Calculated properties

triclinic AgFeGa₄Se₈ (P1); DFT (r2SCAN); density of states N(E) averaged over approximately EF ± 0.4 eV 0.282 states/eV per atom; DOS spin polarization near EF -18.80 %; maximum spin magnetic moment on a single atom 3.569 μB
rhombohedral WSSe (R3m), two-dimensional crystal, layer number N = 1; DFT (LDA); calculated Eg^dir 1.890 eV; vs lab value: WSSe (alloy, P63/mmc): optical gap 1.77 eV (1 layer, micro-photoluminescence peak)
Mg3Sb2 (P-3m1), Ag substituting for Mg (6-fold site), under -1.5% of biaxial strain in the (0001) plane, 1 in 27; DFT (PBEsol) (remark: doubtful); total spin magnetic moment of the cell 0.500 μB; maximum spin magnetic moment on a single atom 0.049 μB
SiO₂, slab cut parallel to the (0001) plane, roughly 9 Å in thickness, outermost O sites occupied by S; WC; electron affinity (EA) 4.27 eV
rhombohedral Pb₄SnSe₅ (R3̄m), (112̄0) facet, thickness t = 4.3 Å; DFT (PBEsol); ionization potential (IP) 4.66 eV
orthorhombic ordered Ga₀.₂Al₀.₈P (Imm2); DFT (r2SCAN); calculated band gap Eg 1.92 eV
rhombohedral Sb₂Se₂Te (R3m), two-dimensional crystal, layer number N = 1; PET-MAD-S 1.6+D3(BJ) (machine-learned potential); cleavage energy Ecl 0.37 J/m^2
anatase HfO₂ (I4₁/amd), (001) facet, thickness t = 10.6 Å; DFT (PBE); nearest-neighbor distance averaged over all atoms 2.079 angstrom; distance between the top and bottom atomic planes of the slab 8.959 angstrom; smallest interatomic separation 2.072 angstrom
PbSeO3 (P21/m), sheet, 3 layers; DFT (LDA); ionization potential (IP) 5.89 eV
NiRuSi4 (P4/mmm); DFT (PBE); average volume per atom 14.3 Å3/atom
monoclinic In₉AlGa₂As₁₂ (Cm); DFT (PBE); formation energy from the elements -0.26 eV per atom
monoclinic ordered Cd₀.₂Zn₀.₈S₀.₂Se₀.₈ (Cm); RPBE+D3; calculated maximum bandgap in the neighbourhood of the Fermi energy 1.036 eV; calculated occupied-unoccupied gap 1.036 eV
monoclinic ordered CdZnSi₀.₅Ge₀.₅S₄ (C2/m), Sb_Ge, 1 in every 4 substituted; optB88-vdW (remark: doubtful: the moment doesn't fit the electron count, so bands are partly filled on this k-mesh); total spin magnetic moment of the cell 0.750 μB; maximum spin magnetic moment on a single atom 0.097 μB
monoclinic ordered Hf₀.₂₅Ti₀.₇₅Si (Pm), Ta_Hf, 1 in every 4 substituted; DFT (PBEsol); substitutional energy 0.57 eV
rhombohedral RhPt (R3̄m), (112̄0) facet, thickness t = 6.8 Å; PET-MAD-S 1.6 (machine-learned potential); surface energy per unit area 2.33 J/m^2
beta-Li3PO4 (Pmn21), Mn substituting for Li (site 1 of 2), 16.7% Mn; rSCAN; total spin magnetic moment of the cell 4 μB